Compound & Symmetry & Case & Functional & Remark & net magnetization [μB per atom] & experimental value \\
\hline
Al3Co2Zn & P4/mmm & (110)-oriented surface, film 8.1 angstroms in thickness & MVS & - & 0.26 & - \\
Cs2MnF2Cl4 & I4/mmm & (100) surface, 13.8 Å film & HISS & - & 0.33 & - \\
Fe4PdPt2 & Cm & - & PBEsol & - & 1.74 & - \\
NpO2F2 & R-3m & - & r2SCAN+rVV10 & - & 0.20 & - \\
As2MnSc6 & - & slab model of the (10-10) surface, thickness ≈ 12 Å, indices referred to the ordered cell, Hf substituted for the outermost Sc & PBEsol & - & 0.04 & - \\
CoGa3Ge2La3 & P-62m & - & r2SCAN & - & 0.05 & - \\
Cu2Ni4Pd & Cm & - & BEEF-vdW & - & 0.31 & - \\
double perovskite Ca2FeMoO6 & - & - & r2SCAN & - & 0.40 & saturation moment per atom 0.36 μB (B-site ordered monoclinic double perovskite, ceramic, 5 K, SQUID magnetometry) \\
TaRu3 & - & (0001) film, about 9 Å thick, with Co for the outermost Ru & v2-sregTM & - & 0.52 & - \\
double perovskite La2NiO6Pt & - & - & r2SCAN+rVV10 & - & 0.20 & - \\
BaCoF6 & R-3m & (11-20) surface, 3.6 Å film & r2SCAN+SOC & - & 0.62 & - \\
BaCuCrS3 & P21/m & - & PBE0 & - & 0.50 & - \\
Co5NbSc4 & P4/mmm & (101)-oriented surface, film 12.1 angstroms in thickness & r2SCAN & - & 0.37 & - \\
LiSe2Tb & R-3m & (10-10)-oriented surface, film 3.5 angstroms in thickness & PBEsol & - & 1.50 & - \\
CrS6V2 & C2/m & - & r2SCAN+D3(BJ) & - & 0.46 & - \\
C2Eu & I4/mmm & (100)-oriented surface, film 5.7 angstroms in thickness & PBEsol & - & 2.25 & - \\
Zr5FeZn4 & P4/mmm & (110) surface, 9.2 Å film & HSE06 & - & 0.37 & - \\
orthorhombic perovskite CoF3Na & - & (001)-oriented surface, film 10.7 angstroms in thickness & r2SCAN+rVV10 & not the ground state & 0.60 & - \\
AlFe6Ga2 & C2/m & (100)-oriented surface, film 3.9 angstroms in thickness & r2SCAN+rVV10 & doubtful: the cells may differ in a second way, such as a distortion that only some of them made, so their differences needn't come from the stated change & 1.87 & - \\
Al2Co3Cu & P4mm & (110)-oriented surface, film 3.9 angstroms in thickness & HSE06 & - & 0.88 & - \\
Ag2AsMn2S6 & C2/m & (110)-oriented surface, film 15.2 angstroms in thickness & PBEsol & not the ground state & 0.48 & - \\
O4VZn2 & Fd-3m & - & r2SCAN & - & 0.14 & - \\
Pt7V & I4/mmm & (100)-oriented surface, film 7.8 angstroms in thickness & LDA & - & 0.04 & - \\
CuO6V2 & P-1 & - & PBEsol & - & 0.11 & - \\